{"formula": "wurtzite GaP", "sg": "P63mc", "lab value": "GaP (wurtzite, P63mc): band gap 2.13 eV (nanostructure, 4 K)", "xc": "PBE0@PBE", "theoretical direct gap Eg,dir [eV]": 2.856}
{"formula": "scandium indium gallium oxide (Sc₂InGaO₆)", "sg": "P3̄m1", "xc": "r2SCANh", "theoretical direct gap Eg,dir [eV]": 3.333}
{"formula": "cadmium zinc tin oxide (CdZnSn₂O₆)", "sg": "R3", "case": "+0.75% uniaxial strain along [0001]", "xc": "DFT-PBEsol", "theoretical direct gap Eg,dir [eV]": 1.347}
{"formula": "GaAl2As3", "sg": "P3m1", "case": "+1.2% biaxial strain in the (0001) plane", "xc": "DFT-HSE06", "theoretical direct gap Eg,dir [eV]": 1.701}
{"formula": "aluminum indium oxide (AlInO₃)", "sg": "R3c", "case": "+1.6% biaxial strain in the (0001) plane", "xc": "HSE06@PBE", "theoretical direct gap Eg,dir [eV]": 3.853}
{"formula": "MgGeN₂", "sg": "R3m", "lab value": "MgGeN2 (Pna21): band gap 4.28 eV (film, optical transmittance)", "xc": "DFT-HSE06", "theoretical direct gap Eg,dir [eV]": 1.361}
{"formula": "BeLa₃PS₄", "sg": "P4̄3m", "case": "+2% biaxial strain in the (001) plane, other dimensions held", "xc": "DFT-PBEsol", "theoretical direct gap Eg,dir [eV]": 1.513}
{"formula": "GeSi11", "sg": "Cm", "xc": "HSE06@PBE", "theoretical direct gap Eg,dir [eV]": 1.212}
{"formula": "WMoSe4", "sg": "Pmmn", "case": "+0.5% uniaxial strain along [010]", "lab value": "unstrained WMoSe4 (alloy, P63/mmc): smallest direct gap 1.6 eV (80 K, reflectance)", "xc": "DFT (LDA)", "theoretical direct gap Eg,dir [eV]": 1.037}
{"formula": "rutile NiF2", "sg": "P42/mnm", "case": "+0.8% biaxial strain in the (001) plane", "lab value": "unstrained NiF2 (P42/mnm): band gap 9.0 eV; unstrained NiF2 (tetragonal, P42/mnm): ordered moment 2 μB (for Ni, 23 K)", "xc": "DFT-HSE06", "theoretical direct gap Eg,dir [eV]": 5.958, "maximum atom-resolved spin moment [μB]": 1.781}
{"formula": "Pb₂TeSeO₆", "sg": "Pm", "case": "-2% uniaxial strain along [010]", "xc": "PBE0@PBE", "theoretical direct gap Eg,dir [eV]": 4.442}
{"formula": "scandium indium nitride (ScIn₂N₃)", "sg": "Cmc2₁", "case": "+1% uniaxial strain along [001], other dimensions held", "xc": "DFT-r2SCAN", "theoretical direct gap Eg,dir [eV]": 2.007}
{"formula": "CdI2-type SnSe₂", "case": "+1.5% uniaxial strain along [1-100]", "lab value": "unstrained SnSe2 (P-3m1): smallest direct gap 1.62 eV (optical measurement)", "xc": "GW (G0W0@PBE)", "theoretical direct gap Eg,dir [eV]": 1.151}
{"formula": "Sb2PCl2I", "case": "sheet", "xc": "DFT-PBEsol", "theoretical direct gap Eg,dir [eV]": 1.092}
{"formula": "indium aluminum nitride (In₂AlN₃)", "sg": "P3m1", "case": "+2% biaxial strain in the (0001) plane, other dimensions held", "xc": "AM05", "theoretical direct gap Eg,dir [eV]": 0.299}
{"formula": "Zn₃SSeTe", "sg": "P3m1", "xc": "DFT-PBEsol", "theoretical direct gap Eg,dir [eV]": 0.326}
{"formula": "gallium aluminum indium oxide (Ga₂AlInO₆)", "sg": "R3", "xc": "HSE06@PBE", "theoretical direct gap Eg,dir [eV]": 4.091}
{"formula": "InGaAl2N4", "sg": "Cm", "case": "+4.5% uniaxial strain along [001]", "xc": "DFT-PBE", "theoretical direct gap Eg,dir [eV]": 1.317}
{"formula": "barium strontium tin oxide (BaSr₂Sn₃O₉)", "sg": "P4/mmm", "case": "+1.6% biaxial strain in the (001) plane, other dimensions held", "xc": "DFT-PBEsol", "theoretical direct gap Eg,dir [eV]": 1.468}
{"formula": "trigonal Te", "case": "-0.75% biaxial strain in the (11-20) plane", "lab value": "unstrained Te (hexagonal, P3121): band gap 0.34 eV", "xc": "HSE06+D3(BJ)", "theoretical direct gap Eg,dir [eV]": 0.367}
{"formula": "spinel MgGa₂O₄", "sg": "Fd3̄m", "case": "+4.5% biaxial strain in the (001) plane, other dimensions held", "xc": "PBE0@PBE", "theoretical direct gap Eg,dir [eV]": 5.180}
{"formula": "hexagonal Ge₂Sb₂Te₅", "sg": "P3̄m1", "case": "-0.8% biaxial strain in the (0001) plane", "lab value": "unstrained Ge2Sb2Te5 (hexagonal, P-3m1): optical gap 0.5 eV", "xc": "HSE06@PBE", "theoretical direct gap Eg,dir [eV]": 0.660}
{"formula": "lead aluminum tantalum oxide (Pb₂AlTaO₆)", "sg": "P4/mmm", "xc": "PBE0", "theoretical direct gap Eg,dir [eV]": 3.270}
{"formula": "InScAsCl", "sg": "R3m", "case": "at 8 GPa", "xc": "GW (G0W0@PBE)", "theoretical direct gap Eg,dir [eV]": 1.617}